Calculated properties

| crystal | space group | case | functional | remark | cell volume per atom [A^3/atom] | measured |
|---|---|---|---|---|---|---|
| indium tantalum vanadium oxide In2TaVO8 | Amm2, #38 | uniaxial [010] strain of -2.4% | MACE-MPA-0 (machine-learned potential) | - | 14.9 | - |
| cubic GeSe | - | - | LDA | - | 20.9 | GeSe (Pnma): volume = 22.91 Å³/atom (diffraction) |
| betaII-Li3VO4 | - | under 12 GPa | PET-MAD-S 1.6 (machine-learned potential) | - | 8.9 | Li3VO4 (Pmn21) at ambient pressure: volume = 10.65 Å³/atom (diffraction) |
| rock-salt SnSb | Fm-3m | +1% uniaxial strain along [111] | LDA | - | 27.6 | unstrained SnSb (Fm-3m): volume = 28.79 Å³/atom (diffraction) |
| Y2C2N4O | C2/c, #15 | ε_biax = +0.5% in the (001) plane | MACE-MPA-0 (machine-learned potential) | - | 12.7 | - |
| magnesium zinc oxide MgZn3O4 | Cm, #8 | under 5 GPa | MACE-MPA-0 (machine-learned potential) | - | 11.9 | - |
| Ca5CdO6 | Cm | +1.5% uniaxial strain along [100] | PBEsol | - | 16.0 | - |
| scandium bismuth aluminum oxide ScBi2AlO6 | R3, #146 | - | SevenNet-l3i5 (machine-learned potential) | - | 13.4 | - |
| Ti2Nb2CoRu3 | Fmmm | -0.75% biaxial strain in the (100) plane | PET-OMat-S (machine-learned potential) | - | 15.1 | - |
| B2 AuZn | - | - | PBE | - | 16.2 | volume = 16.23 Å³/atom (diffraction) |
| Fe2OF3 | Cmcm, #63 | ε_biax = -1% in the (001) plane | PET-OMat-S (machine-learned potential) | not the ground state | 12.0 | - |
| KTlSnF6 | P3m1 | - | PBE | - | 17.6 | - |
| PbIBr | P4/nmm, #129 | - | LDA | - | 34.3 | - |
| manganese cobalt boride MnCoB8 | P2/m, #10 | - | SevenNet-l3i5 (machine-learned potential) | - | 7.3 | - |
| SnGeSi2O8 | C2 | -1.2% biaxial strain in the (100) plane | PBE | - | 15.9 | - |
| PbCdSSe | P3m1, #156 | uniaxial [11-20] strain of -1% | PET-MAD-S 1.6 (machine-learned potential) | - | 24.8 | - |
| WTaO4 | I-4m2 | at 12 GPa, started as I-4m2 | PBE | - | 10.7 | - |
| Pd6GeSi2 | P-62m, #189 | ε_biax = +3% in the (0001) plane | PBEsol | - | 14.2 | - |
| tantalum titanium carbide Ta3TiC4 | Pm-3m, #221 | - | PBE | - | 11.0 | - |
| L21 MnAu2Al | - | - | PET-OMat-S (machine-learned potential) | - | 16.2 | - |
| Li3PS2Se2 | Fmm2, #42 | - | LDA | doubtful: it relaxed to a cell whose proportions differ from the given one's by over 8% | 18.0 | - |
| hcp Mg | - | - | PW91 | - | 22.9 | volume = 23.79 Å³/atom (diffraction) |
| AlTaO4 | I41md | - | MACE-MPA-0+D3(BJ) (machine-learned potential) | - | 10.5 | AlTaO4 (C2/m): volume = 11.73 Å³/atom (diffraction) |
| Cr-Al compound CrAl3 | Pm-3m, #221 | - | PBEsol | - | 14.5 | - |
| Cs2AgInCl6 double perovskite | Fm-3m | +4.5% biaxial strain in the (001) plane | PBEsol | - | 29.6 | unstrained Cs2AgInCl6 (Fm-3m): volume = 28.68 Å³/atom (213 K, diffraction) |
| Ti-Ni-Al compound Ti2NiAl5 | P2, #3 | under 8 GPa | LDA | - | 13.8 | - |
| Sc-Ta-Ag-Ga compound ScTaAg2Ga2 | Pmc21, #26 | - | MACE-MPA-0 (machine-learned potential) | - | 17.8 | - |
| In2GaAsSb2 | Imm2, #44 | - | PBE | - | 31.9 | - |
| iridium cobalt silicide IrCoSi4 | R-3m, #166 | under 2 GPa | PBE | - | 14.0 | - |
| 4H-SiC | - | - | PBEsol | - | 10.4 | SiC (R3m): volume = 10.35 Å³/atom (diffraction) |
| tetragonal SnO | - | ε_biax = -1.2% in the (001) plane | PBE+D3 | - | 18.1 | unstrained SnO (P4/nmm): volume = 17.48 Å³/atom (diffraction) |
| In2PAs | P-4m2, #115 | ε_biax = +1% in the (001) plane | PET-OMAD-S (machine-learned potential) | - | 27.0 | - |